Calculated properties

Pb2HfSnO6 (space group Pmm2, #25) by DFT (PBE) => electron band mass 0.43 m₀
RbCuO (space group I4/mmm, #139) by PBEsol+U => electron band mass 0.54 m₀
BaZnFeH6 (space group F-43m, #216) by DFT (LDA) (remark: doubtful) => electron band mass 1.10 m₀
CuCoTiO4 (space group Imma) by vdW-DF-C09 (remark: doubtful) => electron band mass 1.32 m₀
YSc6InN8 (space group C2/m, #12) by DFT (LDA) (remark: doubtful: the gap is so narrow that the bands may be inverted) => electron band mass 0.23 m₀
NaTaN2 (space group R-3m) by DFT (PBEsol) => electron band mass 0.34 m₀
ZnO (space group R-3m, #166) by r2SCAN+rVV10 => electron band mass 0.21 m₀; vs experimental value: ZnO (P63mc): electron mass = 0.3 m_e
H2ZrTeO6 (space group R-3, #148) by GLLB-SC => electron band mass 1.19 m₀